Computed values

[r2SCAN+D3(BJ)] ScBiSb2Se2Te4 in Pm, +1.5% biaxial strain in the (010) plane, other dimensions held (remark: without LO-TO splitting): maximum zone-center phonon frequency (no LO-TO splitting) = 230 cm-1
[PET-OMAD-S (machine-learned potential)] Al3PSb2 in P3m1, +1.6% uniaxial strain along [0001]: lattice thermal conductivity (κxx + κyy + κzz)/3 at 300 K = 18.49 W/(m K), in-plane (⊥ c) lattice thermal conductivity at 300 K = 20.46 W/(m K), phonon thermal conductivity along the c-axis at 300 K = 14.55 W/(m K), lattice thermal conductivity (κxx + κyy + κzz)/3 at 300 K with one isotope per element = 18.72 W/(m K)
[PET-MAD-S 1.6 (machine-learned potential)] Zr3MoCN3 in Amm2: bulk modulus K = 227 GPa
[HSE06 hybrid DFT] Al2Ga2InP5 in I-4m2 (remark: without LO-TO splitting): maximum zone-center phonon frequency (no LO-TO splitting) = 459 cm-1
[HSE06 hybrid DFT] HgZn3S4 in Cmmm: enthalpy of formation = -0.47 eV atom⁻¹
[SOGGA] AlRu5W2 in Amm2: computed VBM–CBM gap = 0.00 eV
[DFT (PBEsol)] KNS3 in R3m: minimum optical phonon frequency ω_min at the Γ point (imaginary modes negative) = -42.04 cm-1
[HSE06 hybrid DFT] VCsAs2 in Fd-3m: cell volume per atom = 35.7 Å3/atom
[rev-vdW-DF2] InS in R-3m, -2% biaxial strain in the (0001) plane: cell volume per atom = 26.1 Å3/atom [experiment: unstrained InS (Pnnm): volume = 23.29 Å³/atom (diffraction)]
[SevenNet-0 (machine-learned potential)] BeCdSn2SbAs3 in Cm (remark: without LO-TO splitting): maximum zone-center phonon frequency (no LO-TO splitting) = 429 cm-1
[revTPSS] CuIrSc2 in Fm-3m, (110) biaxial strain, ε = +1.6%: mean density of states in a window of roughly ±0.2 eV centred on EF = 0.603 states/eV per atom, mean Fermi speed = 4.790 10⁵ m/s
[DFT-LDA] Mg2Zn2SnPbO8 in C2/m: effective mass of electrons = 0.23 mₑ
[PBE0] AlInPAs in P3m1, +4.5% shear deformation between [1-100] and [0001]: computed min. direct gap = 2.322 eV
[PET-OMAD-S (machine-learned potential)] RuRh in P4/mmm: bulk modulus K = 299 GPa
[r2SCAN meta-GGA] VN in P-62m: minimum optical phonon frequency ω_min at the Γ point (imaginary modes negative) = 243.1 cm-1
[HSE06 hybrid DFT] pyrochlore Ta2Ca2O7, -1.5% [111] uniaxial strain: computed min. direct gap = 3.751 eV, strain-induced change in total energy = 2.836 meV per atom, σ_uniaxial (tensile > 0) = -4.431 GPa